Simulation summary

Q: What does r2SCAN meta-GGA give for Co3CuAg4 (P4/mmm)?
A: The computed band gap is 0.0 eV.

Q: What does r2SCAN meta-GGA give for hematophanite (Pb4Fe3O8Cl) (under 6 GPa)?
A: The density of states within about 0.4 eV of the Fermi level is 0.182 states/eV per atom, the spin polarisation near the Fermi level is -59.12 % and the largest spin moment on one atom is 4.082 μB.
Experimentally, Pb4Fe3O8Cl (P4/mmm) at ambient pressure has an ordered moment of 3.94 μB (for Fe, 10 K, neutron powder diffraction).

Task: estimate the DFT-LDA result for germanium disulphide (GeS2) (P21/c).
Answer: computed band gap 2.2 eV
Experimentally, GeS2 (phase not stated) has a band gap of 3.4 eV.

Task: estimate the DFT (PBEsol) result for ordered Sn0.25Ge0.125Si0.625 (Amm2).
Answer: volume 24 Å³/atom

Task: estimate the PET-OMAD-S+D3(BJ) (machine-learned potential) result for indium monobromide (InBr) (Cmcm).
Answer: lowest optical phonon at the zone centre (negative if imaginary) 25.21 cm⁻¹

Task: estimate the RPA@r2SCAN result for CuScSe2 (P3m1) (remark: doubtful: it includes the strain energy of another functional's geometry).
Answer: formation energy -1.3 eV/atom

Q: What does HSE06+D3 give for C24H16S2 (P21/c) (under 1.5 GPa)?
A: The longest distance from C to its first shell of neighbours is 1.492 Å and the change in volume is -9.220 %.

Task: estimate the HSE06+D3 result for monochlorogermane (GeH3Cl) (Cmc21) ((001) plane strained biaxially by +2%).
Answer: computed band gap 6.1 eV